PBEsol gives LiSn (space group Pm-3m) a crystal density of 5.32 g/cc and a DOS at EF of 0.32 per eV per atom.

r2SCAN, of the electrons alone, at long wavelengths gives Na2CaB2O5 (space group C2) an index of refraction of 1.587 and an optical birefringence of 0.134.

PBEsol gives RbBe2F5 (space group P31m) a computed smallest direct gap of 6.82 eV.

HSE06 gives RbB2F7 (space group P1) a computed smallest direct gap of 10.43 eV.

optB86b-vdW gives rhombohedral diantimony triselenide (space group R-3m) a total magnetic moment per atom of 0.00 Bohr magnetons per atom.

a learned potential, quasi-harmonic to first order, on a structure that the potential relaxed and DFT didn't predicts that Sc3Zr3OsSn2 (space group P-62m) has an αL (directional avg., 300 K, ML potential) of 12.0 ppm/K, a mean Grüneisen constant at 300 K using a machine-learned force field of 1.82, a MLIP-predicted isochoric thermal pressure coefficient at 300 K of 3.30 MPa/K, a MLIP-predicted coefficient of thermal expansion αa at 300 K of -0.8 ppm/K, a MLIP-predicted axial thermal expansion coefficient αb at 300 K of -0.8 ppm/K and a thermal expansion coefficient along the c axis at 300 K from a machine-learned potential of 37.8 ppm/K.

the learned potential PET-MAD, at its own relaxed structure and not DFT's predicts that Li2Sb (space group Cmcm) has a V0 (MLIP-relaxed structure) of 19.88 Å^3/atom, a formation energy ΔEf with structures relaxed and evaluated by a machine-learned interatomic potential of -0.626 eV atom⁻¹ and a MLIP energy above competing phases (MLIP-relaxed structures) of 47 meV/atom. When Li2Sb (P-62c) is measured, the volume is 19.83 Å³/atom (diffraction).

r2SCAN+rVV10 predicts that K2SiP2 (space group Ibam) has a computed Kane energy parameter of the lowest vertical band-to-band transition of 0.47 eV.

linear response in r2SCAN predicts that Nb2CN (space group R-3m) has a λep (r2SCAN) of 0.79.

r2SCAN+rVV10 gives La2NiOsSi6 (space group P4mm) a crystal density of 6.59 g/cc, a formation energy with respect to competing phases of 17 meV/atom, an E_coh of 5.77 eV atom⁻¹ and a DOS at EF of 0.28 per eV per atom.

r2SCAN+rVV10 predicts that CaSnS2 (space group P4/nmm) has an enthalpy of formation of -1.44 eV atom⁻¹.

r2SCAN gives HfZrN2S (space group P3m1) an electron DOS mass of 0.75 m_e, an electron effective mass in the lightest direction of 0.36 m_e, an effective electron mass mn* in the direction of largest mass of 0.85 m_e, an interband spacing to the next-higher band at the electron band edge of 2.08 eV, a DOS effective mass md* for holes of 0.48 m_e and a lowest hole effective mass in any crystal direction of 0.38 m_e.

r2SCAN+D4 gives iodic anhydride (I2O5) (space group Cmc21) a crystal density of 4.97 g/cc. Experimentally, I2O5 (P21/c) has a density of 4.98 g/cm³ (298 K).

an independent-particle absorption spectrum (r2SCAN+rVV10, shifted to HSE06's gap) predicts that silicon(IV) selenide (SiSe2) (space group I-42d) (gap: HSE06, wavelength: 589, thickness: 500) has a νd of 13.8.

DD-RSH-CAM with spin-orbit coupling predicts that K2Hg3Se4 (space group Ibam) has a computed band gap of 2.52 eV.

r2SCAN predicts that CaZnAl3 (space group I4mm) has an enthalpy of formation of -0.31 eV atom⁻¹.

r2SCAN predicts that PbB2O4 (space group Pbcn) has an atomic volume of 12.5 Å^3/atom.

r2SCAN with independent particles and HSE06's gap, where absorption reaches 1 per μm predicts that GeNb2O6 (space group Cc) (remark: by direct transitions alone, 0.06 eV above the indirect gap) has an E(α = 1 μm⁻¹) of 2.75 eV.

r2SCAN gives Zr4PdP (space group P4/mcc) an atomic volume of 19.4 Å^3/atom.

r2SCAN+rVV10 gives ordered In1.5Al0.5Se2.5S0.5 (space group P31) a total magnetic moment per atom of 0.00 Bohr magnetons per atom.

r2SCAN+rVV10 predicts that La2In2Bi (space group P63/mmc) has a total magnetic moment per atom of 0.00 Bohr magnetons per atom.

PBEsol with the coupling to phonons gives LaTh2 (space group I4/mmm) a linear specific heat coefficient of 23.67 mJ/(mol K²).

r2SCAN predicts that ScZr3Fe8 (space group R3m) has a total magnetic moment per atom of 1.17 Bohr magnetons per atom.

r2SCAN predicts that Y2Pd6B (space group P4/mmm) has a current spin polarization (I_maj − I_min)/(I_maj + I_min) of 0.0 %, a min. plasma freq. over all directions of 1.87 eV, an ωp (maximum over directions) of 3.49 eV, a ρ × λ of 22.1 10⁻¹⁶ Ω m², a ρ0λ along the optimal transport axis of 17.0 10⁻¹⁶ Ω m² and a resistivity scaling figure of merit ρ0 × λ (worst axis) of 54.7 10⁻¹⁶ Ω m².